{"compound": "Sr2Sc2InGa", "space_group": "Imma", "method": "PBEsol", "volume [Å³/atom]": 29.5}
{"compound": "MgBeSn₂P₂As₂", "space_group": "P1", "method": "HSE06", "volume [Å³/atom]": 23.3}
{"compound": "In₇As₄Sb₃", "space_group": "R3m", "method": "r²SCAN+D4", "remark": "doubtful: it includes the strain energy of another functional's geometry", "formation energy [eV/atom]": -0.28}
{"compound": "Cs₂TlVSe₄", "space_group": "I4̄2m", "system": "at 0.5 GPa", "method": "MACE-MPA-0 (machine-learned potential)", "volume [Å³/atom]": 35.7}
{"compound": "CdZnGe", "space_group": "Cmcm", "method": "PBEsol", "remark": "doubtful: the cell's symmetry or starting geometry may have kept it from a lower structure", "volume [Å³/atom]": 19.6}
{"compound": "Zr2TaNbO8F2", "space_group": "P2", "method": "PBEsol", "theoretical smallest direct gap [eV]": 3.259}
{"compound": "V3Al", "space_group": "P4/mmm", "method": "PBEsol", "lowest optical phonon at the zone centre (negative if imaginary) [cm⁻¹]": 183.1}
{"compound": "LaNaOTe", "space_group": "P4/nmm", "method": "r2SCAN", "static dielectric constant": 16.8}
{"compound": "Ba₄Co₂Ag₂CN", "space_group": "I4/mmm", "method": "r2SCAN", "remark": "doubtful: the cell and its end members may not have kept one structure", "energy of mixing from Ba2CoAgN and Ba2CoAgC in the P4/mmm structure [meV/atom]": -14.59}
{"compound": "Cu₂ZnI₄", "space_group": "P4̄2m", "method": "AM05", "lowest optical phonon at the zone centre (negative if imaginary) [cm⁻¹]": 48.88}
{"compound": "Sr₂CdCl₆", "space_group": "P3̄1m", "system": "at 1.5 GPa", "method": "HSE06+D3", "lattice constant a [Å]": 7.223, "lattice constant c [Å]": 5.564, "density [g/cm³]": 3.305, "mean distance to the nearest neighbour [Å]": 2.704, "mean distance from the Cl site to its 3 nearest neighbours [Å]": 2.795}
{"compound": "ZrNbSb", "space_group": "I4/mmm", "system": "-1% biaxial strain in the (100) plane", "method": "r2SCAN", "lowest optical phonon at the zone centre (negative if imaginary) [cm⁻¹]": 87.04}
{"compound": "ZrSi3C4", "space_group": "R3m", "method": "PBEsol", "lowest optical phonon at the zone centre (negative if imaginary) [cm⁻¹]": 48.09}
{"compound": "Hf₄IrAu", "space_group": "P4/mmm", "system": "+3% uniaxial strain along [001]", "method": "HSE06", "remark": "without LO-TO splitting", "highest zone-center phonon frequency [cm-1]": 181}
{"compound": "KNa2Au3SbAs", "space_group": "R3m", "method": "HSE06", "volume [Å³/atom]": 25.9}
{"compound": "Sc₂C", "space_group": "Pnnm", "method": "optB86b-vdW", "theoretical band gap [eV]": 0.00}
{"compound": "V₃Cr₂W₇", "space_group": "Immm", "system": "+2.4% biaxial strain in the (100) plane", "method": "r2SCAN", "lowest optical phonon at the zone centre (negative if imaginary) [cm⁻¹]": 113.0}
{"compound": "ScAlSb2S6", "space_group": "R3m", "method": "MS1", "remark": "doubtful", "mean electron effective mass [m_e]": 0.64}
{"compound": "Al2RuGa3", "space_group": "R-3m", "method": "PBEsol", "density of states within about 0.2 eV of the Fermi level [states/eV per atom]": 0.494, "Drude plasma energy (mean over directions) [eV]": 5.098, "Drude plasma energy (in the basal plane) [eV]": 5.627, "Drude plasma energy (along c) [eV]": 3.825, "resistivity times mean free path, ρλ (mean over directions) [10⁻¹⁶ Ω m²]": 10.88, "resistivity times mean free path, ρλ (in the basal plane) [10⁻¹⁶ Ω m²]": 9.122}
{"compound": "Mg₂CuGaS₄", "space_group": "I4̄2m", "method": "PBEsol", "hole mass (harmonic mean over directions) [m_e]": 0.792, "shear modulus (Hill average) [GPa]": 24.04, "Young's modulus (Hill average) [GPa]": 64.75, "elastic constant C11 [GPa]": 87.65, "elastic constant C12 [GPa]": 61.90}
{"compound": "RbCdGaBr₆", "space_group": "P312", "method": "r2SCAN", "static dielectric constant": 7.5}
{"compound": "K₃ZnF₆", "space_group": "P1̄", "system": "+3% biaxial strain in the (001) plane, other dimensions held", "method": "PBEsol", "remark": "without LO-TO splitting", "highest zone-center phonon frequency [cm-1]": 417}
{"compound": "SrAl₂O₄", "space_group": "Ama2", "method": "SevenNet-0 (machine-learned potential)", "volume [Å³/atom]": 14.2, "experiment": "SrAl2O4 (P21): volume 13.71 Å³/atom (diffraction)"}
{"compound": "CsRbK₂Au₂Sb₂", "space_group": "Pm", "system": "-1% biaxial strain in the (001) plane", "method": "AM05", "theoretical smallest direct gap [eV]": 1.038}
{"compound": "FeGeF₆", "space_group": "R3̄", "method": "r2SCAN", "remark": "doubtful: the run may have ended in a false, metastable or unconverged electronic or spin state; without LO-TO splitting", "highest zone-center phonon frequency [cm-1]": 636}
{"compound": "B19 MoPt", "method": "PBEsol", "volume [Å³/atom]": 14.9}
{"compound": "GaAl₂N₃", "space_group": "I4̄m2", "system": "-3% biaxial strain in the (001) plane", "method": "PET-OMat-S+D3(BJ) (machine-learned potential)", "energy relative to the unstrained cell [meV/atom]": 18.36, "mean in-plane stress, positive in tension [GPa]": -9.434}
{"compound": "Y₂ZrP₃", "space_group": "I4/mmm", "method": "rev-vdW-DF2", "remark": "without LO-TO splitting", "highest zone-center phonon frequency [cm-1]": 333}
{"compound": "PbTl₂Se₂O₈", "space_group": "R3̄m", "method": "LDA", "hole mass (harmonic mean over directions) [m_e]": 2.653}
{"compound": "half-Heusler TiIrAs", "method": "PBEsol", "remark": "doubtful", "mean electronic relative permittivity": 19.09, "long-wavelength refractive index (mean over directions)": 4.369}
{"compound": "BaLa₂O₄", "space_group": "Fd3̄m", "method": "PBEsol+D3", "remark": "doubtful: it includes the strain energy of another functional's geometry", "formation energy [eV/atom]": -3.30}
{"compound": "ScInAlN₃", "space_group": "P3m1", "method": "HSE06", "theoretical band gap [eV]": 2.87}